Computed values

Cd3Hg3S2Se4 [P1]; optB88-vdW; cell volume per atom: 28.8 Å³/atom
BaAuZnGe2 [I4mm]; r2SCAN meta-GGA; formation energy from the elements: -0.44 eV atom⁻¹
InZnSr4 [P4/mmm], under uniaxial strain of -1.2% in the [001] direction; r2SCAN meta-GGA; calculated E_gap: 0.00 eV
RhMgBa2 [R3m]; HSE06 hybrid DFT (remark: doubtful: it includes the strain energy of another functional's geometry); formation energy from the elements: -0.27 eV atom⁻¹
ZrTa2N3 [Ima2], in the unit cell of Ta2NbN3; OFR2; DOS within ~0.4 eV of EF: 0.246 states/eV per atom
Cu3Ba [R-3m], in the unit cell of BaPt3; r2SCAN meta-GGA; mean distance to the closest neighbouring atom: 2.744 Å; average first-shell bond length around the Cu site: 2.706 Å
Sn3CoRe2 [Cmmm]; HSE06 hybrid DFT; cell volume per atom: 19.0 Å³/atom
TlGaF6 [R-3]; DFT (PBEsol); cell volume per atom: 13.7 Å³/atom
In7P5As2 [R3m]; AK13; electron effective mass: 0.11 m0
NaZnSb [P63/mmc]; rVV10 (remark: doubtful: it includes the strain energy of another functional's geometry); formation energy from the elements: -0.30 eV atom⁻¹
Zn3FeTa2 [R-3m]; DFT (PBEsol) (remark: not the ground state); net magnetization: 0.00 μ_B/atom
Cu2AgSr [R-3m]; r2SCAN meta-GGA; ρab (phonon-limited, 300 K): 9.350 μΩ cm; c-axis ρe-ph at room temperature: 39.81 μΩ cm; electron-phonon coupling parameter: 0.345; mean free path of electrons at room temperature: 11.69 nm
Na2La2SeS3 [Cm]; PBEsol+D3(BJ); formation energy from the elements: -2.02 eV atom⁻¹
CdKSbBrF5 [P1]; DFT (PBEsol); cell volume per atom: 22.1 Å³/atom
Tl2O2ClI [Pmm2]; rVV10; DOS within ~0.4 eV of EF: 0.207 states/eV per atom; highest phonon frequency at q = 0 for the cell used in the calculation: 509.2 1/cm
Ca2HgF6 [Immm], -1.2% biaxial strain in the (001) plane; DFT (PBEsol) (remark: without LO-TO splitting); highest-frequency Γ mode without LO–TO splitting: 375 1/cm
GaAg2BO4 [I-4], +0.75% biaxial strain parallel to (001); r2SCAN meta-GGA; E_strain: 0.465 meV atom⁻¹; average in-plane stress (σxx + σyy)/2 (tensile > 0): 0.872 GPa
A15 SnMo3, +0.8% biaxial strain parallel to (110); PET-MAD-S 1.6 (machine-learned potential); cell volume per atom: 16.7 Å³/atom
Al5As2Sb3 [R-3m], -2% biaxial strain parallel to (11-20); r2SCAN meta-GGA; calculated E_gap: 0.00 eV
C15 Co2Ta [Fd-3m]; MS0; cell volume per atom: 12.7 Å³/atom; vs experiment: volume = 12.59 Å³/atom (diffraction)
Ni3FeS4 [P-43m]; optB88-vdW+SOC; DOS within ~0.2 eV of EF: 0.620 states/eV per atom; highest spin magnetic moment among all atomic sites: 0.919 Bohr magnetons; largest magnitude of the atomic orbital moment μL: 0.015 Bohr magnetons
Y2SH4 [R-3m]; TM; hole effective mass (harmonic mean over directions): 0.141 m0
AuGeAs [R3m]; DFT (PBEsol); Voigt–Reuss–Hill shear modulus: 26.99 GPa; VRH-averaged elastic modulus E: 70.82 GPa; elastic stiffness coefficient c11: 86.44 GPa; elastic stiffness coefficient c12: 21.77 GPa; elastic stiffness coefficient c13: 36.15 GPa
MoTiSi3C5 [P3m1]; HSE06 hybrid DFT; formation energy from the elements: 0.04 eV atom⁻¹